Simulation summary

[r²SCAN] Fe9Sc2Th (space group R-3m, No. 166): net spin moment = 1.54 μ_B/atom
[r²SCAN] chalcopyrite CdSiAs2: theoretical electronic band gap = 1.09 eV; vs experimental value: band gap 1.6 eV
[the study of doping limits (r2SCAN, against HSE06's band edges)] SD-Li2PO2N: n-type doping limit below the conduction band minimum = 2.78 eV, p-type Fermi-level pinning energy above the valence-band maximum = 1.56 eV
[r²SCAN] CoCr9B6 (space group I4/m, No. 87): net spin moment = 0.00 μ_B/atom
[r2SCAN+rVV10] Th5Ge4Se (space group Immm, No. 71): incompressibility = 95 GPa
[r²SCAN] (001) Pd5Te7 surface (space group C2/m, No. 12): surface energy = 0.32 J m⁻²
[r²SCAN] (101) SnTm2Te surface (space group I41/amd, No. 141): surface energy = 0.79 J m⁻²
[GGA-PBEsol] Cr3C2 (space group Pnma), (001) surface, no spin: surface energy = 2.84 J m⁻²
[HSE] C3H3O3N7 (space group P-1, No. 2): theoretical direct gap Eg^dir = 4.28 eV
[HSE] BaSnS3 (space group Pnma): volume per atom = 24.7 Å3/atom
[r²SCAN] τ-boride Co21Zr2B6: crystal density = 8.42 g/cm3, crystal binding energy relative to isolated atoms = 5.27 eV atom⁻¹, D(EF) = 0.91 per eV per atom
[HSE] YSb3Te6 (space group P21/m): theoretical direct gap Eg^dir = 0.80 eV, theoretical Eg (with SOC) = 0.51 eV